Within HSE06, the (100) surface of Nb5Sn (Cmmm) (9.2 Å film) (remark: doubtful: it includes the strain energy of another functional's geometry) is found to have a surface energy σ of 2.2 J m-2.
Within GGA-PBEsol, the (11-20) facet of BeNaP (P6_3/mmc, No. 194) (film 9.2 angstroms in thickness) is found to have an IP of 4.7 eV.
The (100) facet of GaCuSr2O3S (P4/nmm, No. 129) (film 9.6 angstroms in thickness) was studied in HSE06, where its calculated E_g equals 1.1 eV. When bulk GaCuSr2O3S (P4/nmm) is measured, the band gap is 2.43 eV (powder, diffuse reflectance).
Substitutional gold on the iridium site (Au_Ir) in Ir2RuSi2 (P-3m1, No. 164) (1-in-12 replacement) was studied in HSE06, where its substitution energy E_sub equals 0.9 eV.
A neutral phosphorus-on-boron antisite defect (P_B) (site 3 of 3) in Al2Ga2B3P7 (Cm, No. 8) (periodic cell with 42 atoms) was studied in r²SCAN, where its avg. 1NN radial relaxation around the defect (+ outward, − inward) equals 0.244 Å and its largest atomic shift in the host crystal equals 0.325 Å.
Within r²SCAN, Pt3V (Pm-3m, No. 221) is found to have a magnetization M of 0.4 μB per atom. In the lab, it shows a saturation moment per atom of 0.0253 μB (Cu3Au type, atomically ordered).
The (110) surface of RbAuSeS2 (C2/c) (10.9 Å film) was studied in sX-LDA, where its CBM depth below vacuum equals 3.6 eV.
Within r²SCAN, Bi substituting for Se in Be3ZnSe4 (P-43m) (1 in 32) is found to have a substitution energy E_sub of 3.9 eV.
Within rVV10, a neutral tungsten vacancy (V_W) (next to 6 S) in MoW3S6Se2 (P-6m2, No. 187) (36-atom supercell, referenced to the pure elements) is found to have a defect formation enthalpy ΔH_f of 5.0 eV.
Within MACE-MPA-0 (machine-learned potential), VTi2ZrN4 (R-3m, No. 166) is found to have a ΔE_f of -1.5 eV per atom.
Within HISS, Zn2Hg3Te5 (R3m, No. 160) is found to have a calculated E_g of 0.8 eV.
The (10-11) facet of Ga2Ir2Ta2Zr (R-3m, No. 166) (film 3.7 angstroms in thickness) was studied in r²SCAN, where its average nearest-neighbor distance ⟨d_NN⟩ equals 2.587 Å, its height difference between the highest and lowest nuclei in the film equals 2.720 Å and its shortest interatomic contact equals 2.530 Å.
Within PBEsol+DMFT, a neutral palladium vacancy (V_Pd) in Ni5PdCo2 (Pbam, No. 55) (periodic cell with 32 atoms) is found to have a max. long-lived d moment (PM state) of 1.531 μB and a maximum equal-time d-shell moment of 1.843 μB.
Within HSE06, substitutional sulfur on the tellurium site (S_Te) in Pd2Te3 (R-3c, No. 167) (1-in-18 replacement) is found to have a density of states within about 0.4 eV of the Fermi energy of 0.428 states/eV per atom.
Within HSE12s, substitutional bismuth on the germanium site (Bi_Ge) in AuInBaGe2 (I4mm, No. 107) (1-in-10 replacement) is found to have a density of states within about 0.4 eV of the Fermi energy of 0.310 states/eV per atom.
Within r²SCAN, the (100) facet of ZnCd2SeTe2 (I-4m2, No. 119) (film 6.6 angstroms in thickness) is found to have an IP of 5.5 eV.
Substitutional nitrogen on the oxygen site (N_O) (site 3 of 3) in β-trilithium phosphate (1-in-16 replacement) was studied in optPBE-vdW, where its net spin magnetisation per cell equals 0.999 μB and its maximum local spin moment equals 0.524 μB.
Within GGA-PBEsol, the (110) facet of Zn4RhZr5 (P4/mmm, No. 123) (film 7.0 angstroms in thickness) is found to have a work function of 4.1 eV.
The (010) facet of In2IrLa (Cmcm, No. 63) (film 5.1 angstroms in thickness) was studied in r²SCAN, where its density of states within about 0.2 eV of the Fermi energy equals 0.879 states/eV per atom.
Within r²SCAN, the (100) facet of ZrSc4N4 (I4/m, No. 87) (film 10.7 angstroms in thickness) is found to have a work function of 2.4 eV.
The (101) facet of Zn5Ag4Pd (P4/mmm, No. 123) (film 12.1 angstroms in thickness) was studied in GGA-PBEsol, where its surface energy σ equals 1.3 J m-2.
The (001) surface of marcasite-type NiSe2 (Pnnm) (9.1 Å film) was studied in r²SCAN, where its work function equals 5.0 eV.
Within HSEsol+SOC, the (10-10) facet of Bi2NiAu (P-3m1, No. 164) (film 3.8 angstroms in thickness) (remark: doubtful: it includes the strain energy of another functional's geometry) is found to have a surface energy σ of 0.4 J m-2.
Within HSE06, substitutional zirconium on the lanthanum site (Zr_La) in GaPd2LaMg (I-4m2, No. 119) (1-in-5 replacement) is found to have a substitution energy E_sub of 1.3 eV.
Within rVV10, a neutral V-on-Hf antisite in Hf2TiV2Se10 (P-3m1) (45-atom cell) is found to have an avg. 1NN radial relaxation around the defect (+ outward, − inward) of -0.094 Å and a largest atomic shift in the host crystal of 0.102 Å.
The (100) surface of Ga2BN2P (Imm2) (8.0 Å film) was studied in r2SCAN+rVV10, where its IP equals 5.5 eV.
Within r2SCAN+rVV10, Al8Pt2Rh3Co (Cm, No. 8) is found to have a density of states within about 0.4 eV of the Fermi energy of 0.302 states/eV per atom and an alloy formation enthalpy from the R-3m parent compounds Co2PtAl4 and Rh2PtAl4 of 3.595 meV/atom.
Within r²SCAN, the (11-20) facet of AuPd2Pt (C2/m, No. 12) (film 4.2 angstroms in thickness) is found to have a density of states within about 0.2 eV of the Fermi energy of 1.933 states/eV per atom.
Within vdW-DF, the (10-11) facet of Sn4PdIr2 (R-3m, No. 166) (film 10.8 angstroms in thickness) (remark: doubtful: it includes the strain energy of another functional's geometry) is found to have a surface energy σ of 0.9 J m-2.
Within r²SCAN, substitutional cobalt on the niobium site (Co_Nb) in double perovskite strontium aluminum niobate (1-in-4 replacement) (remark: doubtful) is found to have a substitution energy E_sub of 9.1 eV.
Within HSE06, the (100) facet of inverse trirutile WCr2O6 (P4_2/mnm, No. 136) (film 6.8 angstroms in thickness) (remark: not the ground state) is found to have an average nearest-neighbor distance ⟨d_NN⟩ of 1.864 Å, a height difference between the highest and lowest nuclei in the film of 6.516 Å and a shortest interatomic contact of 1.795 Å.
Within HSE06, Zn4HgSe2S2Te (Pm, No. 6) is found to have a calculated E_g of 0.3 eV.